First-principles data

cubic ordered Si0.5Sn0.5 in F-43m, cubic
functional: HSE06
calculated minimum direct band gap: 1.304 eV

trigonal PbV5Ge6 in P3m1, trigonal
functional: PBE
calculated band gap: 0.00 eV

CuCo7 in P4/mmm, -1.5% biaxial strain in the (001) plane
functional: LDA
density of electronic states g(E) within roughly 0.2 eV on either side of the Fermi level: 1.174 states/eV per atom
spin polarization around the Fermi energy: -69.65 %
maximum local spin moment: 1.642 μ_B

monoclinic Ba2LaSbO6 in C2/m, monoclinic
functional: HSE06@PBE
calculated band gap: 5.92 eV

rhombohedral BiAlS3 in R3c, rhombohedral
functional: HSE06@PBE
calculated band gap: 2.02 eV

wurtzite InN in P63mc, hexagonal
functional: PBE+D3(BJ)
atomic volume: 15.8 Å³ per atom
observed: volume = 15.39 Å³/atom (diffraction)

tetragonal Li5ScN2Te in P4/mmm, tetragonal, lattice parameters set to Li5GaN2Te values
functional: PET-OMat-S (machine-learned potential)
elastic constant C11: 51.07 GPa
elastic constant C12: 21.98 GPa
elastic constant C13: 23.35 GPa
elastic constant C33: 246.2 GPa
elastic constant C44: -418.7 GPa

trigonal ordered Sn0.25Si0.25Ge0.5 in P3m1, trigonal, 17% unlike-species pairs, P3m1 ordering
functional: PBEsol
ρ_calc: 4.889 g cm⁻³
avg. NN distance rNN: 2.482 Å
unit-cell edge length a: 4.123 Å
c lattice constant: 20.21 Å

tetragonal MgZnSi2Sb4 in I-4, tetragonal
functional: MACE-MPA-0 (machine-learned potential)
min. optical phonon freq. at Γ (imag. as negative): 45.60 cm^-1

PbSnSTe in R3m
functional: PBE
formation energy from the elements: -0.40 eV/atom

orthorhombic GaAlAsBi in I212121, orthorhombic, lattice parameters set to GaAlAsSb values
functional: PBEsol
arithmetic mean of the Voigt and Reuss shear moduli: 31.16 GPa
E_Hill: 80.89 GPa
ν (Hill average): 0.298
vL (polycrystal): 4.199 km s⁻¹
isotropic aggregate VS: 2.252 km s⁻¹

rhombohedral ordered In0.5Ga1.5O3 in R3, rhombohedral, ε_biax = +3% in the (0001) plane
functional: LDA
strain perpendicular to the (0001) plane: -2.450 %

orthorhombic Au3PS4 in Pmn21, orthorhombic
functional: AM05+U
harmonic mean of the directional hole effective masses: 0.662 m0

In2TeS in Fmmm, +0.8% uniaxial strain along [001]
functional: PBEsol
E_strained − E_unstrained: 0.087 meV/atom
stress along the uniaxial loading direction (positive for tension): 0.303 GPa

CdAg2Ge in Fm-3m
functional: PBE
remark: without LO-TO splitting
top zone-centre optical mode: 112 cm^-1

monoclinic In3AlP2As2 in Cm, monoclinic
functional: LDA
calculated band gap: 0.49 eV

trigonal VSe2 in P-3m1, trigonal, ε_biax = +2.25% in the (0001) plane
functional: LDA (VWN)
net spin moment: 0.00 μB per atom

trigonal Cu2PbSnS5 in P3m1, trigonal, external pressure of 1 GPa
functional: rev-vdW-DF2
unit-cell edge length a: 3.699 Å
c lattice constant: 14.47 Å
ρ_calc: 5.941 g cm⁻³
avg. NN distance rNN: 2.529 Å
min. Sn–1NN distance: 2.580 Å
largest Sn–ligand distance in the first coordination shell: 2.754 Å

monoclinic InGa3Al2N6 in Cm, monoclinic
functional: MACE-MPA-0 (machine-learned potential)
bulk modulus: 162 GPa

orthorhombic Pb3ZrTi2O9 in Pmm2, orthorhombic, ε_biax = -0.5% in the (001) plane
functional: PBEsol
calculated minimum direct band gap: 2.296 eV

ice VIII (H2O), ε_biax = -1% in the (001) plane
functional: HSE06@PBE
calculated band gap: 7.34 eV
observed: unstrained H2O (ice, P63/mmc): optical gap = 7.4 eV (ultraviolet absorption edge)

cubic MgPb2TeO6 in Fm-3m, cubic, ε_biax = -0.75% in the (001) plane
functional: PBEsol
E_strained − E_unstrained: 1.096 meV/atom
mean in-plane stress σ∥ (positive = tensile): -1.871 GPa

tetragonal TaRuCo2 in P4/mmm, tetragonal
functional: PET-OMat-S (machine-learned potential)
formation energy from the elements: -0.21 eV/atom

delta2-MoN
functional: SCAN
density of electronic states g(E) within roughly 0.2 eV on either side of the Fermi level: 0.834 states/eV per atom
mean carrier speed at the Fermi energy: 3.469 10⁵ m/s

tetragonal Ti2MoCo in P4/mmm, tetragonal
functional: PBE
remark: doubtful
net spin moment: 0.07 μB per atom

Li2TaNbO6 in C2/m, -1.2% uniaxial strain along [100]
functional: HSE06@PBE
calculated band gap: 5.72 eV

rhombohedral NaNO3 in R32, rhombohedral
functional: LDA
remark: without LO-TO splitting
top zone-centre optical mode: 1387 cm^-1
observed: NaNO3 (R-3c): highest zone-centre phonon = 1384 cm⁻¹ (powder, film, micro-Raman)

monoclinic ordered Sc0.875In0.125N in C2/m, monoclinic, ε_biax = -0.5% in the (010) plane
functional: PBE
harmonic mean of the directional hole effective masses: 0.427 m0
E_strained − E_unstrained: 0.796 meV/atom
mean in-plane stress σ∥ (positive = tensile): -2.227 GPa

perovskite RbMnF3 in Pm-3m, -3% biaxial strain in the (001) plane
functional: PET-OMat-S+D3(BJ) (machine-learned potential)
E_strained − E_unstrained: 11.94 meV/atom
mean in-plane stress σ∥ (positive = tensile): -4.334 GPa

trigonal HfTa5C6 in P-3m1, trigonal, under uniaxial strain of -2.4% in the [0001] direction
functional: PBEsol
atomic volume: 11.0 Å³ per atom

orthorhombic BaPbSn2O6 in Amm2, orthorhombic, (001) biaxial strain, ε∥ = +3%, ε⊥ = 0
functional: PBE
E_strained − E_unstrained: 22.08 meV/atom
mean in-plane stress σ∥ (positive = tensile): 7.827 GPa

ordered TiSe0.25S1.75, 2D sheet, uniaxial strain of -0.75% parallel to the shortest primitive vector
functional: GFN1-xTB (tight binding)
remark: doubtful: the cells may differ in a second way, such as a distortion that only some of them made, so their differences needn't come from the stated change
E_strained − E_unstrained: 0.142 meV/atom
uniaxial membrane stress (negative in compression): -0.328 N/m